Calculated properties

Formula & Symmetry & Case & Functional & Remark & Result & lab value \\
\hline
ordered GaP$_{0.5}$As$_{0.5}$ & R$\bar{3}$m & - & PET-OMat-S (machine-learned potential) & - & C$_{44}$ 39.19 GPa; VRH Poisson's ratio 0.328; longitudinal sound velocity v$_l$ (polycrystalline) 4.607 km s⁻¹; isotropic aggregate V$_S$ 2.332 km s⁻¹; Debye temperature Θ$_D$ from the average sound velocity 295.0 K & - \\
4H-Ge & P63/mmc & started as P63/mmc & PET-OMAD-S (machine-learned potential) & - & C$_{44}$ 36.48 GPa; ΔE relative to the 2H diamond structure -2.37 meV atom⁻¹; VRH Poisson's ratio 0.232; estimated Vickers hardness (empirical correlation) 6.141 GPa; longitudinal sound velocity v$_l$ (polycrystalline) 4.693 km s⁻¹; isotropic aggregate V$_S$ 2.772 km s⁻¹ & Ge (Fd-3m): Poisson's ratio 0.207 (isotropic average of measured elastic constants), microindentation hardness 800 kgf/mm² (single crystal), longitudinal speed of sound 5.5 km/s (single crystal), transverse speed of sound 3.26 km/s \\
rocksalt cesium fluoride & - & P = 2 GPa & PBEsol & - & C$_{44}$ 6.51 GPa; VRH Poisson's ratio 0.350; longitudinal sound velocity v$_l$ (polycrystalline) 3.204 km s⁻¹; isotropic aggregate V$_S$ 1.540 km s⁻¹; Debye temperature Θ$_D$ from the average sound velocity 176.8 K & CsF (Fm-3m) at ambient pressure: Poisson's ratio 0.318 (Voigt-Reuss-Hill average of Haussühl's measured elastic constants), Debye temperature 245 K; CsF (NaCl structure, Fm-3m) at ambient pressure: C44 7.03 GPa (single crystal, 298 K, adiabatic, ultrasonic) \\
body-centered cubic sodium & - & P = 4 GPa & PBEsol & - & C$_{44}$ 10.38 GPa; VRH Poisson's ratio 0.392 & Na (Im-3m) at ambient pressure: Poisson's ratio 0.34; Na (cubic, Im-3m) at ambient pressure: C44 4.2 GPa (single crystal, 298 K, adiabatic) \\
ilmenite CdSnO3 & R-3 & - & PET-OMAD-S (machine-learned potential) & - & C$_{44}$ 27.74 GPa; VRH Poisson's ratio 0.365; longitudinal sound velocity v$_l$ (polycrystalline) 5.216 km s⁻¹; isotropic aggregate V$_S$ 2.406 km s⁻¹; Debye temperature Θ$_D$ from the average sound velocity 343.1 K & CdSnO3 (perovskite structure, Pnma): longitudinal speed of sound 6.33 km/s (polycrystal), transverse speed of sound 3.38 km/s (polycrystal) \\
AgAl & P$\bar{3}$m1 & - & PET-OMAD-S (machine-learned potential) & - & C$_{44}$ 10.25 GPa; VRH Poisson's ratio 0.408; longitudinal sound velocity v$_l$ (polycrystalline) 4.263 km s⁻¹; isotropic aggregate V$_S$ 1.678 km s⁻¹; Debye temperature Θ$_D$ from the average sound velocity 223.4 K & - \\
AlTi & P63/mmc & - & MACE-MPA-0 (machine-learned potential) & - & C$_{44}$ 85.54 GPa; VRH Poisson's ratio 0.309; longitudinal sound velocity v$_l$ (polycrystalline) 7.018 km s⁻¹; isotropic aggregate V$_S$ 3.691 km s⁻¹; Debye temperature Θ$_D$ from the average sound velocity 483.1 K & AlTi (γ, P4/mmm): Poisson's ratio 0.238 \\
ordered Ga$_{0.5}$Al$_{0.5}$Sb & R3m & - & PET-OMAD-S (machine-learned potential) & - & C$_{44}$ 24.43 GPa; VRH Poisson's ratio 0.258; estimated Vickers hardness (empirical correlation) 4.186 GPa; longitudinal sound velocity v$_l$ (polycrystalline) 4.164 km s⁻¹; isotropic aggregate V$_S$ 2.379 km s⁻¹; Debye temperature Θ$_D$ from the average sound velocity 256.6 K & Ga0.5Al0.5Sb (alloy, F-43m): Knoop hardness 335 kgf/mm² (polycrystal) \\
HgZn2S3 & P3m1 & - & PET-OMAD-S (machine-learned potential) & - & C$_{44}$ 23.58 GPa; VRH Poisson's ratio 0.331; longitudinal sound velocity v$_l$ (polycrystalline) 4.282 km s⁻¹; isotropic aggregate V$_S$ 2.150 km s⁻¹; Debye temperature Θ$_D$ from the average sound velocity 259.9 K & - \\
VWN & P4/nmm & - & PET-MAD-S 1.6 (machine-learned potential) & - & C$_{44}$ 85.83 GPa; VRH Poisson's ratio 0.315; longitudinal sound velocity v$_l$ (polycrystalline) 5.837 km s⁻¹; isotropic aggregate V$_S$ 3.036 km s⁻¹; Debye temperature Θ$_D$ from the average sound velocity 454.9 K & - \\
PtCuAl$_3$ & P3m1 & - & EAM (force field) & doubtful: it relaxed to a cell whose proportions differ from the given one's by over 8% & C$_{44}$ 21.78 GPa; VRH Poisson's ratio 0.431; longitudinal sound velocity v$_l$ (polycrystalline) 3.817 km s⁻¹; isotropic aggregate V$_S$ 1.329 km s⁻¹; Debye temperature Θ$_D$ from the average sound velocity 179.3 K & - \\
MgZn$_2$Se$_3$ & I$\bar{4}$m2 & - & PET-OMat-S (machine-learned potential) & - & C$_{44}$ 29.88 GPa; VRH Poisson's ratio 0.307; longitudinal sound velocity v$_l$ (polycrystalline) 4.322 km s⁻¹; isotropic aggregate V$_S$ 2.279 km s⁻¹; Debye temperature Θ$_D$ from the average sound velocity 260.4 K & - \\
rock-salt SrO & Fm-3m & - & PBEsol & - & C$_{44}$ 53.95 GPa; VRH Poisson's ratio 0.238; longitudinal sound velocity v$_l$ (polycrystalline) 5.835 km s⁻¹; isotropic aggregate V$_S$ 3.420 km s⁻¹; Debye temperature Θ$_D$ from the average sound velocity 439.7 K & C44 59.5 GPa (single crystal, 200 K), Poisson's ratio 0.235 (isotropic average of measured elastic constants), longitudinal speed of sound 5.817 km/s (rock salt, single crystal, 298 K, Hill average from single-crystal constants, ultrasonic pulse), transverse speed of sound 3.435 km/s (rock salt, single crystal, 298 K, Hill average from single-crystal constants, ultrasonic pulse), Debye temperature 438.5 K (rock salt, 296 K, from elastic constants, Hill average of single-crystal elastic constants, ultrasonic pulse) \\
ZnAl$_2$Te$_4$ (zinc aluminum telluride) & I$\bar{4}$ & - & PET-OMAD-S (machine-learned potential) & - & C$_{44}$ 27.84 GPa; VRH Poisson's ratio 0.241; longitudinal sound velocity v$_l$ (polycrystalline) 3.449 km s⁻¹; isotropic aggregate V$_S$ 2.014 km s⁻¹; Debye temperature Θ$_D$ from the average sound velocity 214.4 K & - \\
TiN (titanium mononitride) & - & - & r2SCAN & - & C$_{44}$ 178.3 GPa; VRH Poisson's ratio 0.224; longitudinal sound velocity v$_l$ (polycrystalline) 10.22 km s⁻¹; isotropic aggregate V$_S$ 6.094 km s⁻¹; Debye temperature Θ$_D$ from the average sound velocity 947.3 K & C44 163 GPa (cubic), Poisson's ratio 0.22, longitudinal speed of sound 9.4 km/s (Brillouin scattering), transverse speed of sound 5.72 km/s (Brillouin scattering), Debye temperature 636 K (rock-salt (B1)) \\
AlWCAs & P3m1 & - & PET-OMAD-S (machine-learned potential) & - & C$_{44}$ 29.28 GPa; VRH Poisson's ratio 0.421; longitudinal sound velocity v$_l$ (polycrystalline) 4.817 km s⁻¹; isotropic aggregate V$_S$ 1.776 km s⁻¹; Debye temperature Θ$_D$ from the average sound velocity 237.9 K & - \\
CaRu$_2$As$_2$ & I4/mmm & - & PET-OMAD-S (machine-learned potential) & - & C$_{44}$ 44.61 GPa; VRH Poisson's ratio 0.272; longitudinal sound velocity v$_l$ (polycrystalline) 4.915 km s⁻¹; isotropic aggregate V$_S$ 2.750 km s⁻¹; Debye temperature Θ$_D$ from the average sound velocity 349.5 K & - \\
CdGeN2 & R3m & - & PET-OMAD-S (machine-learned potential) & - & C$_{44}$ 44.51 GPa; VRH Poisson's ratio 0.327; longitudinal sound velocity v$_l$ (polycrystalline) 5.417 km s⁻¹; isotropic aggregate V$_S$ 2.745 km s⁻¹; Debye temperature Θ$_D$ from the average sound velocity 385.6 K & - \\
ordered Sn$_{0.5}$Ge$_{0.25}$Si$_{0.25}$ & P$\bar{4}$m2 & +3.6% (001) biaxial strain & PBEsol & - & C$_{44}$ 42.25 GPa; E$_{strain}$ 19.05 meV atom⁻¹; mean in-plane normal stress in the tension-positive convention 2.962 GPa; VRH Poisson's ratio 0.215; longitudinal sound velocity v$_l$ (polycrystalline) 4.327 km s⁻¹; isotropic aggregate V$_S$ 2.607 km s⁻¹ & - \\
InAlPSb & P3m1 & - & PET-OMAD-S (machine-learned potential) & - & C$_{44}$ 22.25 GPa; VRH Poisson's ratio 0.298; estimated Vickers hardness (empirical correlation) 4.016 GPa; longitudinal sound velocity v$_l$ (polycrystalline) 4.528 km s⁻¹; isotropic aggregate V$_S$ 2.429 km s⁻¹; Debye temperature Θ$_D$ from the average sound velocity 268.8 K & - \\
Al$_2$NP & R$\bar{3}$m & - & PET-OMAD-S (machine-learned potential) & - & C$_{44}$ 96.67 GPa; VRH Poisson's ratio 0.347; longitudinal sound velocity v$_l$ (polycrystalline) 8.130 km s⁻¹; isotropic aggregate V$_S$ 3.939 km s⁻¹; Debye temperature Θ$_D$ from the average sound velocity 578.4 K & - \\
WC-type tantalum monocarbide & - & - & PET-OMAD-S (machine-learned potential) & - & C$_{44}$ 96.46 GPa; VRH Poisson's ratio 0.295; longitudinal sound velocity v$_l$ (polycrystalline) 5.591 km s⁻¹; isotropic aggregate V$_S$ 3.015 km s⁻¹; Debye temperature Θ$_D$ from the average sound velocity 446.3 K & TaC (Fm-3m): Poisson's ratio 0.24 (experiment of Brown et al. 1966), Debye temperature 489 K (calorimetric, computed per mole of metal atoms only, low-temperature specific heat) \\
Ga$_2$AlNAs$_2$ & I$\bar{4}$m2 & - & PET-OMat-S (machine-learned potential) & - & C$_{44}$ 55.00 GPa; VRH Poisson's ratio 0.262; estimated Vickers hardness (empirical correlation) 6.986 GPa; longitudinal sound velocity v$_l$ (polycrystalline) 5.471 km s⁻¹; isotropic aggregate V$_S$ 3.107 km s⁻¹; Debye temperature Θ$_D$ from the average sound velocity 384.9 K & - \\
PbCl$_2$ (lead(II) chloride) & Fm$\bar{3}$m & - & PBEsol & - & C$_{44}$ 8.41 GPa; VRH Poisson's ratio 0.366; longitudinal sound velocity v$_l$ (polycrystalline) 3.296 km s⁻¹; isotropic aggregate V$_S$ 1.517 km s⁻¹; Debye temperature Θ$_D$ from the average sound velocity 168.3 K & PbCl2 (orthorhombic, Pnma): Poisson's ratio 0.342 (298 K, Hill average of single-crystal constants, Brillouin scattering elastic constants), longitudinal speed of sound 2.698 km/s (single crystal, 298 K, isotropic Hill average from single-crystal elastic constants, Brillouin scattering), transverse speed of sound 1.323 km/s (298 K, isotropic Hill average from single-crystal constants, Brillouin scattering elastic constants), Debye temperature 148.7 K (298 K, from elastic constants, from Hill average velocities, Brillouin scattering elastic constants) \\
half-Heusler HfNiSi & - & - & SCAN & - & C$_{44}$ 99.12 GPa; VRH Poisson's ratio 0.257; longitudinal sound velocity v$_l$ (polycrystalline) 5.686 km s⁻¹; isotropic aggregate V$_S$ 3.253 km s⁻¹; Debye temperature Θ$_D$ from the average sound velocity 430.1 K & - \\
delafossite CuScO2 & R-3m & - & PET-OMAD-S (machine-learned potential) & - & C$_{44}$ 7.02 GPa; VRH Poisson's ratio 0.396; longitudinal sound velocity v$_l$ (polycrystalline) 6.317 km s⁻¹; isotropic aggregate V$_S$ 2.623 km s⁻¹; Debye temperature Θ$_D$ from the average sound velocity 380.1 K & - \\
HfMoSi$_4$ & P4/mmm & - & MACE-MPA-0 (machine-learned potential) & - & C$_{44}$ 122.9 GPa; VRH Poisson's ratio 0.210; longitudinal sound velocity v$_l$ (polycrystalline) 6.854 km s⁻¹; isotropic aggregate V$_S$ 4.151 km s⁻¹; Debye temperature Θ$_D$ from the average sound velocity 562.0 K & - \\
WMoGe2Si2 & P4mm & - & MACE-MPA-0 (machine-learned potential) & - & C$_{44}$ 135.1 GPa; VRH Poisson's ratio 0.205; longitudinal sound velocity v$_l$ (polycrystalline) 6.606 km s⁻¹; isotropic aggregate V$_S$ 4.025 km s⁻¹; Debye temperature Θ$_D$ from the average sound velocity 543.5 K & - \\
ordered AlSb$_{0.75}$As$_{0.25}$ & R3m & - & PET-MAD-S 1.6 (machine-learned potential) & - & C$_{44}$ 26.97 GPa; VRH Poisson's ratio 0.268; estimated Vickers hardness (empirical correlation) 4.508 GPa; longitudinal sound velocity v$_l$ (polycrystalline) 4.801 km s⁻¹; isotropic aggregate V$_S$ 2.703 km s⁻¹; Debye temperature Θ$_D$ from the average sound velocity 295.4 K & - \\
BaHg & Pm$\bar{3}$m & - & PBEsol & - & C$_{44}$ 19.01 GPa; VRH Poisson's ratio 0.259; longitudinal sound velocity v$_l$ (polycrystalline) 2.489 km s⁻¹; isotropic aggregate V$_S$ 1.419 km s⁻¹; Debye temperature Θ$_D$ from the average sound velocity 144.8 K & - \\
AlB2-type magnesium diboride & - & - & PET-OMAD-S (machine-learned potential) & - & C$_{44}$ 67.89 GPa; VRH Poisson's ratio 0.185; longitudinal sound velocity v$_l$ (polycrystalline) 10.84 km s⁻¹; isotropic aggregate V$_S$ 6.740 km s⁻¹; Debye temperature Θ$_D$ from the average sound velocity 1045 K & Poisson's ratio 0.183 (ceramic, resonant ultrasound spectroscopy), Debye temperature 1050 K (fitted between 20 and 50 K, from the heat capacity's T³ term, on a powder) \\
V & Im-3m & - & r2SCAN & - & C$_{44}$ 16.03 GPa; unscreened plasma energy averaged over polarisation directions 8.207 eV; ρ × λ (directional average) 3.536 10⁻¹⁶ Ω m²; VRH Poisson's ratio 0.429; longitudinal sound velocity v$_l$ (polycrystalline) 6.041 km s⁻¹; isotropic aggregate V$_S$ 2.127 km s⁻¹ & C44 42.6 GPa (bcc, 298 K), plasma energy 4.92 eV (from infrared Drude fit, optical), Poisson's ratio 0.363 (bcc), longitudinal speed of sound 6 km/s (polycrystal, 293 K), transverse speed of sound 2.78 km/s (polycrystal, 295 K, ultrasonic interferometry) \\